Calculated properties

Mg4GeSiO8 (#156) (+1.6% [0001] uniaxial strain) was studied in DFT-PBEsol, where its lattice constant a equals 5.946 angstrom, its length of lattice vector c equals 4.949 angstrom, its crystallographic density D_x equals 3.572 g/cm3, its average nearest-neighbor distance equals 1.814 angstrom, its minimum first-shell distance around Ge equals 1.738 angstrom and its maximum first-shell Ge–neighbour separation r_max equals 1.792 angstrom.
PdFe (#187) was studied in DFT-PBEsol (remark: without LO-TO splitting), where its maximum zone-center phonon frequency (no LO-TO splitting) equals 244 1/cm.
Within DFT (LDA), WMoS2Se2 (#156) (remark: doubtful: it includes the strain energy of another functional's geometry) is found to have a formation energy from the elements of -0.92 eV per atom.
Within PET-OMat-S (machine-learned potential), pyrite-type CdSe2 (#205) is found to have a volume of 25.8 Å^3/atom.
C15 TaV2 (Fd-3m) was studied in DFT-PBEsol, where its volume equals 14.6 Å^3/atom. Experiment gives TaV2 (Fd-3m) a volume of 15.29 Å³/atom (diffraction).
Within DFT-r2SCAN, WAl2NbCo8 (#156) (remark: doubtful: it includes the strain energy of another functional's geometry) is found to have a formation energy from the elements of -0.06 eV per atom.
tungsten triselenide (#130) (-0.5% (001) biaxial strain) was studied in PET-MAD-S 1.6+D3(BJ) (machine-learned potential) (remark: doubtful: it relaxed to a cell whose proportions differ from the given one's by over 8%), where its strain-induced change in total energy equals 0.621 meV/atom and its half-trace of the in-plane stress tensor (compression negative) equals -0.739 GPa.
Within HSE06@PBE, stannic sulfide (#227) (-0.5% (001) biaxial strain) is found to have a theoretical band gap of 1.99 eV. In the lab, unstrained SnS2 (2H) shows a band gap of 2.18 eV.